With r²SCAN+rVV10, we obtain for InWO₄ (Cmmm) a volume of 12.0 Å³/atom. Calculations on Ti₂MoB₆ (P6/mmm) with DFT-r2SCAN yield a density of 5.55 g/cm³, an energy above competing phases of 32 meV/atom, a cohesive energy of 6.65 eV/atom and a states at Fermi level of 0.30 per eV per atom. With RPBE, we obtain for the (11-20) surface of Fe3Co4Ge2 (P-3m1) a surface energy of 1.57 J/m2. Calculations on MgBeSn₂P₄ (I4̄) with the study of doping limits (r²SCAN+rVV10, against HSE06's band edges) yield a n-type doping limit below the conduction-band bottom of 0.27 eV and a p-type doping limit above the valence-band top of 0.60 eV. With r²SCAN+rVV10, with HSE06's ε∞, we obtain for monoclinic FeAsO₄ a highest vibration at Γ, with the longitudinal shift of 987 cm⁻¹. Calculations on AgNb₂Te₄ (Pm) with r²SCAN+rVV10 yield a volume of 25.9 Å³/atom. With DFT-HSE06, we obtain for Sr₂InTaO₆ (I4/m) a calculated least direct gap of 5.92 eV and a calculated band gap with spin-orbit coupling of 5.89 eV. In the lab, Sr2InTaO6 (P21/c) shows a band gap of 3.84 eV (powder, diffuse reflectance). Calculations on the (10-12) surface of Co3Al2Si (P-3m1) with DFT-r2SCAN yield a surface energy of 2.08 J/m2. With DFT-r2SCAN, we obtain for PdRh₂Se₄ (Fd3̄m) a density of 7.43 g/cm³, an energy above competing phases of 3 meV/atom, a cohesive energy of 4.05 eV/atom and a states at Fermi level of 0.46 per eV per atom. Calculations on TcPdAl₂ (P4/mmm) with DFT-r2SCAN yield a formation energy of -0.71 eV/atom. Calculations on monoclinic double perovskite Sr₂ScNbO₆ with DD-r²SCANH with spin-orbit coupling yield an excess of the least direct gap over the band gap by DD-r2SCANH of 0.03 eV. With DFT-r2SCAN, we obtain for TmFe₃Si₂ (P6/mmm) a formation energy of -0.48 eV/atom. Calculations on BaTaO₂N (P4/mmm) with DFT-HSE06 yield a volume of 13.7 Å³/atom. With r²SCAN+rVV10, we obtain for orthorhombic Sb₂Se₃ a volume of 27.8 Å³/atom. Experiment gives Sb2Se3 (Pnma) a volume of 27.09 Å³/atom (diffraction). With DFT-r2SCAN, we obtain for Pt₃CuAl (Cmmm) a volume of 14.2 Å³/atom. With r²SCAN+rVV10, we obtain for Ba₂InO (Cmcm) a density of 5.86 g/cm³, an energy above competing phases of 96 meV/atom, a cohesive energy of 4.10 eV/atom and a states at Fermi level of 0.31 per eV per atom. Calculations on the Ca₂Pd₇ZnP₃(001) surface (I4̄m2) with DFT-r2SCAN yield a surface energy of 1.18 J/m2. Calculations on the Zr₃O(112̄0) surface (R3̄c) with DFT-r2SCAN yield a surface energy of 1.92 J/m2. Calculations on the Pd_Ag defect in BaAgP (P6₃/mmc) with a hydrogen-like model (on r²SCAN+rVV10's band mass) (remark: a hydrogen-like estimate) yield a defect's deepest level, from the nearer band edge of 0.01 eV and a dopant acceptor level above the valence-band top of 0.01 eV. With r²SCAN+rVV10, we obtain for Mg₂₃Zn₈FeTe₃₂ (P4̄2m) (remark: the magnetic order is undecided) a magnetic moment of 0.06 μB/atom. With r²SCAN+U with independent particles and HSE06's gap, at long wavelengths, we obtain for Cs2NiO2 (I4/mmm) (gap: HSE06, wavelength: 589, thickness: 500) a long-wave refractive index by independent particles of 1.76 and a long-wave birefringence by independent particles of 0.226. Calculations on the neutral Va_O defect in Ba₅Si₈O₂₁ (C2/c) with DFT-r2SCAN yield a change of the net moment by a vacancy of 0.00 μB. Calculations on the (112) surface of Ce2PdGa7 (P4mm) with DFT-r2SCAN (remark: on the PdGa side of (112), S next to Ce, H to Ce and Pd) yield a barrier to splitting adsorbed H2S in r2SCAN of 0.01 eV and a transition-state energy for splitting H2S in r2SCAN of -0.633 eV. Calculations on Ba₂NiUO₆ (Fm3̄m) with r²SCAN+U yield a density of 7.61 g/cm³ and an energy above competing phases of -11 meV/atom. With DFT-r2SCAN, we obtain for Na₃Ba₃Au₂ (P6̄2m) a shear modulus of 6 GPa and a Young's modulus of 17 GPa. With DFT-r2SCAN, we obtain for Cs3AcF6 (P21/c) a formation energy of -3.52 eV/atom. With DFT-r2SCAN, we obtain for MgZr63 (Im-3m) (remark: the magnetic order is undecided) a magnetic moment of 0.02 μB/atom. With DFT-HSE06, we obtain for La₄AuBr₅ (C2/m) a calculated band gap of 0.00 eV. Calculations on Mo₂₇Si₃₆C (Imm2) (non-spin-polarized) with DFT-r2SCAN yield a density of 6.91 g/cm³, a cohesive energy of 5.47 eV/atom and a states at Fermi level of 0.248 per eV per atom. With r²SCANh, we obtain for chalcopyrite AgGaTe₂ a magnetic moment of 0.00 μB/atom. With the study of a defect (r²SCAN+rVV10, against HSE06's band edges), we obtain for the Sᵢ defect in ordered In₀.₈₇₅Al₀.₁₂₅As (F4̄3m) a defect's formation energy in mid-gap, under the growth that favours it of 2.04 eV and an interstitial's formation energy in mid-gap, from its element of 0.75 eV. Calculations on CeCoIn₅ (P4/mmm) with DFT-r2SCAN yield a formation energy of -0.33 eV/atom.